Crystal, Space group, System, Functional, Remark, Result, measured
Mo₂RhCo, Pmmm, -, HSE06, -, calculated bandgap energy 0.00 eV, -
Ta₄WRu₃, I4/mmm, -, WC, -, calculated bandgap energy 0.00 eV, -
CaGeO₃ perovskite, Pnma, "-2.25% (100) biaxial strain, out-of-plane dimension fixed", PBEsol, -, strain energy per atom 15.62 meV atom⁻¹; average of the two in-plane principal stresses (tension taken as positive) -11.30 GPa, -
GaB₂As₂Sb, P3m1, -, HSE06, doubtful, average electron effective mass 0.19 m0, -
CuIrSiS₄, Imma, -, DD-RSH-CAM, -, calculated direct band gap 2.150 eV, -
Ti₂TaSi₂, P4/mbm, -, r2SCAN, -, heat of formation -0.80 eV per atom, -
BaCa, P63/mmc, -, HSE06, -, DOS within ~0.2 eV of E_F 1.044 states/eV per atom; avg. Fermi velocity v_F 2.648 10⁵ m/s, -
Ca₂SnP₂, Cmc2₁, -, PBEsol, -, average electron effective mass 2.74 m0, -
Fe₂GaV, Fm3̄m, -, PBEsol, -, V/N 11.2 Å³/atom, -
zinc-blende ZnSe, F4̄3m, -, PBEsol, -, V/N 22.3 Å³/atom, volume = 22.76 Å³/atom (diffraction)
Mg₄CdO₅, C2/m, -, r2SCAN, -, mass density 4.759 g cm⁻³; nearest-neighbor distance averaged over all atoms 2.087 Å; lattice parameter a 10.14 Å; b-axis lattice constant 3.040 Å; length of lattice vector c 7.533 Å; β angle of the conventional unit cell 119.5 °, -
Cd₃In₂GaP₃Se₃, Cm, at 3 GPa, PBEsol, -, V/N 24.5 Å³/atom, -
TiMoSi2C4, P3m1, at 4 GPa, optB88-vdW, -, DOS within ~0.2 eV of E_F 0.239 states/eV per atom, -
Cd₄ZnS₃Se₂, Imm2, -, PBEsol, -, average electron effective mass 0.09 m0, -
TiRuW₂N₄, Pmm2, -, PBEsol, -, heat of formation -0.54 eV per atom, -
LaCoRh, Imma, on the lattice of LaIrRh, HISS, -, calculated bandgap energy 0.00 eV, -